Simulation summary

- cubic NiS2 in Pa-3, No. 205, in the unit cell of AgS2: DFT-r2SCAN maximum spin magnetic moment on a single atom 1.507 μB; vs measured: unstrained NiS2 (phase not stated): ordered moment 1.17 μB (for Ni, composite of 1.0 and 0.6 muB components, below weak-ferromagnetic transition, non-unique structure, neutron diffraction)
- tetragonal In2CuO4 in P4/ncc, No. 130, in the unit cell of Bi2CuO4: HISS maximum spin magnetic moment on a single atom 0.748 μB
- Na2CoSnI6 in R3: DFT-r2SCAN maximum spin magnetic moment on a single atom 2.552 μB
- tetragonal FeCuO in P4/nmm, No. 129: DFT-PBEsol (remark: not the ground state) maximum spin magnetic moment on a single atom 2.809 μB
- wolframite-type NiMoO4, (001) in-plane biaxial strain of -2%: DFT-r2SCAN (remark: not the ground state) maximum spin magnetic moment on a single atom 1.629 μB, elastic strain energy 7.757 meV atom⁻¹, mean biaxial stress (tension positive) -6.053 GPa; vs measured: unstrained NiMoO4 (C2/m): ordered moment 1.45 μB (for Ni, 1.5 K, neutron powder diffraction)
- rhombohedral NaLa2FeO6 in R-3, No. 148: r²SCANh maximum spin magnetic moment on a single atom 2.645 μB
- LaNiO4 in P-1, +2% uniaxial strain along [001]: DFT-HSE06 maximum spin magnetic moment on a single atom 0.902 μB, elastic strain energy 2.035 meV atom⁻¹, axial stress under uniaxial loading (tensile positive) 2.681 GPa
- rhombohedral RbCeS2 in R-3m, No. 166, uniaxial strain ∥ [1-100]: +2.4%: PBEsol+SOC maximum spin magnetic moment on a single atom 0.875 μB, max. abs. orbital moment on a single atom 0.703 μB
- trigonal Ge2NiF6 in P-3, No. 147: MS1 maximum spin magnetic moment on a single atom 1.781 μB
- trigonal MoHgInF6 in P312, No. 149: r²SCAN+rVV10 (remark: doubtful: it relaxed to a cell whose proportions differ from the given one's by over 8%) maximum spin magnetic moment on a single atom 0.654 μB
- V2SiO5 in I41/amd, -4.5% uniaxial strain along [001]: DFT-HSE06 maximum spin magnetic moment on a single atom 1.881 μB
- LaMnBiO6 in P312: B1WC (remark: not the ground state) maximum spin magnetic moment on a single atom 2.825 μB
- trigonal InMnGaF6 in P312, No. 149, (0001) in-plane biaxial strain of +3%: DFT-r2SCAN maximum spin magnetic moment on a single atom 4.467 μB, elastic strain energy 8.303 meV atom⁻¹, mean biaxial stress (tension positive) 2.719 GPa
- rhombohedral LiRuF6 in R-3, No. 148: DD-PBE0 maximum spin magnetic moment on a single atom 1.987 μB
- hexagonal Cd2MnS3 in P63mc, No. 186, (11-20) in-plane biaxial strain of +2%: WC (remark: not the ground state) maximum spin magnetic moment on a single atom 4.555 μB
- Ce2O2Se in P-3m1, on the lattice of Ce2O2S: DFT-HSE06 maximum spin magnetic moment on a single atom 0.901 μB